Simulation summary

VO2 in Pnma by r2SCAN+U -> calculated smallest direct band-gap energy E_g,dir 1.06 eV
ZnYAsO in R-3m by HSE -> calculated smallest direct band-gap energy E_g,dir 1.55 eV, calculated band gap including spin-orbit coupling 1.38 eV; vs lab value: ZnYAsO (P4/nmm): band gap 1.9 eV (optical)
CuNaS2 in Pnnm by HSE -> calculated smallest direct band-gap energy E_g,dir 1.90 eV, calculated band gap including spin-orbit coupling 1.39 eV
ordered SrSe0.75S0.25 in P2/c by r2SCAN+rVV10 -> calculated smallest direct band-gap energy E_g,dir 2.62 eV
NaCo2(SeO4)2(OH)·H2O in Cm by r2SCAN+U -> calculated smallest direct band-gap energy E_g,dir 3.03 eV
MgSnF6 (magnesium hexafluorostannate) in R-3 by HSE -> calculated smallest direct band-gap energy E_g,dir 7.80 eV, calculated band gap including spin-orbit coupling 7.79 eV, calculated spin-orbit-corrected direct band-gap energy 7.79 eV
NpPaMg2O8 in Cmmm by HSE -> calculated smallest direct band-gap energy E_g,dir 2.28 eV, calculated band gap including spin-orbit coupling 2.01 eV, calculated spin-orbit-corrected direct band-gap energy 2.03 eV
Bi2BeK4 in R-3m by HSE -> calculated smallest direct band-gap energy E_g,dir 1.11 eV, calculated band gap including spin-orbit coupling 0.59 eV, calculated spin-orbit-corrected direct band-gap energy 0.59 eV
AlHg2AgTe4 in I-42m by GW (G0W0 from r2SCAN) -> calculated smallest direct band-gap energy E_g,dir 1.00 eV, quasiparticle weight at the valence band maximum 0.74, Z(CBM) 0.76, calculated band gap including spin-orbit coupling 0.79 eV, calculated spin-orbit-corrected direct band-gap energy 0.79 eV
CuAcCe2N4 in Cmcm by HSE -> calculated smallest direct band-gap energy E_g,dir 1.80 eV, calculated band gap including spin-orbit coupling 1.78 eV, calculated spin-orbit-corrected direct band-gap energy 1.78 eV
NiAgCs2Cl6 in I4/mmm by HSE -> calculated smallest direct band-gap energy E_g,dir 0.80 eV
KRb2OBr in P4/mmm by HSE -> calculated smallest direct band-gap energy E_g,dir 1.76 eV, calculated band gap including spin-orbit coupling 1.76 eV
NpCe2Tl2S6 in C2/m by HSE -> calculated smallest direct band-gap energy E_g,dir 2.10 eV
Cu2ScGaO4 in P-3m1 by HSE -> calculated smallest direct band-gap energy E_g,dir 3.65 eV, calculated band gap including spin-orbit coupling 2.51 eV
Cs2RbLaCl6 in C2/m by r2SCAN+rVV10 -> calculated smallest direct band-gap energy E_g,dir 5.44 eV
CuAgBa4O6 in Cmcm by HSE -> calculated smallest direct band-gap energy E_g,dir 2.42 eV, calculated band gap including spin-orbit coupling 2.27 eV